1. ZrTe₂ (space group R3̄m, #166), at p = 1.5 GPa: HSEsol theoretical band gap 0.00 eV
2. Ga₄Al₂As₅P (space group Cm, #8): GW (G0W0 from r²SCAN) theoretical band gap 1.95 eV
3. BeO (space group F-43m): HSE06 hybrid DFT theoretical band gap 8.70 eV; vs measured: BeO (P63mc): band gap 10.59 eV (ground-state structure, not zinc-blende)
4. Cs2SnBr2Cl2I2 (space group Fmmm): HSE06 hybrid DFT theoretical band gap 1.95 eV
5. RaAuSeF (space group P4/nmm), -1.5% biaxial strain in the (110) plane, other dimensions held: mTASK theoretical band gap 1.25 eV
6. NaInTe₂ (space group I4̄2d, #122): r2SCAN meta-GGA theoretical band gap 1.78 eV
7. Si₄C₃Ge (space group P4̄3m, #215), (001) plane strained biaxially by +1.5%: r²SCAN+D3(BJ) theoretical band gap 0.00 eV
8. CaAg2SiTe4 (space group I-42m): PBEsol0 theoretical band gap 2.46 eV
9. RbKZn₂Bi₂ (space group P3̄m1, #164): HSE06 hybrid DFT theoretical band gap 0.00 eV
10. hexagonal GaS, under +3.6% shear between [11̄00] and [0001]: DFT-LDA theoretical band gap 1.27 eV; vs measured: unstrained GaS (beta polytype, hexagonal, P63/mmc): band gap 2.53 eV (300 K, photomodulated reflectance)
11. NaBiTi2O6 (space group Imm2): DD-RSH-CAM+SOC theoretical band gap 4.13 eV; vs measured: Bi0.5Na0.5TiO3 (rhombohedral perovskite, R3c): band gap 3.07 eV (powder, UV-vis absorption)
12. KBe₂BO₃F₂ (space group R32, #155), (101̄0) plane strained biaxially by -2.25%: r²SCAN+D3(BJ) theoretical band gap 7.08 eV; vs measured: unstrained KBe2BO3F2 (R32): optical gap 8.43 eV (UV absorption edge)
13. CoSe (space group P6₃/mmc, #194): optB88-vdW theoretical band gap 0.00 eV
14. chalcopyrite-type ZnSnSb₂, +1.5% biaxial strain parallel to (110), zero out-of-plane strain: GAM theoretical band gap 0.00 eV; vs measured: unstrained ZnSnSb2 (chalcopyrite, I-42d): band gap 0.4 eV (298 K)
15. rhombohedral BaBiO₃, -1.6% uniaxial deformation along [0001]: rMS-RPBEl theoretical band gap 0.00 eV
16. Pb₃Sn₂S₃Se₂ (space group R3m, #160), at p = 0.5 GPa: rSCAN (remark: doubtful: the cells may differ in a second way, such as a distortion that only some of them made, so their differences needn't come from the stated change) theoretical band gap 0.21 eV
17. CdAlSbSe (space group R3m), -3% biaxial strain in the (0001) plane, other dimensions held: CAM-B3LYP theoretical band gap 3.77 eV
18. Au3TaS3Te (space group R3m): r2SCAN meta-GGA theoretical band gap 0.90 eV
19. BaTa2O6 (space group P4/mmm): HSE06 hybrid DFT theoretical band gap 3.59 eV; vs measured: BaTa2O6 (orthorhombic): band gap 4.1 eV
20. LaCuPdAu (space group Pmmm, #47): HSE06 hybrid DFT theoretical band gap 0.00 eV
21. ordered Cd₀.₄Hg₀.₆S (space group R3m, #160): HSE06 hybrid DFT theoretical band gap 0.91 eV
22. Ca₃SnSe₄ (space group P4/mmm, #123), at p = 2 GPa: HSE06 hybrid DFT theoretical band gap 0.61 eV
23. Ga₅Al₃Sb₂As₆ (space group Amm2, #38): TM theoretical band gap 0.65 eV
24. Ru₂AuGa₄ (space group I4/mmm, #139): r2SCAN meta-GGA theoretical band gap 0.00 eV
25. YN (space group P63/mmc), +1.5% shear strain between [1-100] and [11-20]: TASK theoretical band gap 1.71 eV; vs measured: unstrained YN (Fm-3m): band gap 1.5 eV
26. Zn₃PbTe₄ (space group P4̄3m, #215): r2SCAN meta-GGA theoretical band gap 0.21 eV
27. MgPb2S2Se (space group I4/mmm), at 4 GPa: HLE16 theoretical band gap 1.85 eV
28. Y2FeZnC (space group P4/mmm), +2.4% uniaxial strain along [110]: HSE12s theoretical band gap 0.00 eV
29. Mg₄LaY (space group F4̄3m, #216), -4.5% biaxial strain parallel to (110), zero out-of-plane strain: r2SCAN meta-GGA theoretical band gap 0.00 eV
30. ScAgIn (space group Pm, #6): HSE06 hybrid DFT theoretical band gap 0.00 eV
31. Ba₄Li₃AgP₄ (space group Imm2, #44): HISS+SOC theoretical band gap 1.64 eV
32. tetragonal SiS₂ (space group I4̄2d, #122): HSE06 hybrid DFT theoretical band gap 4.21 eV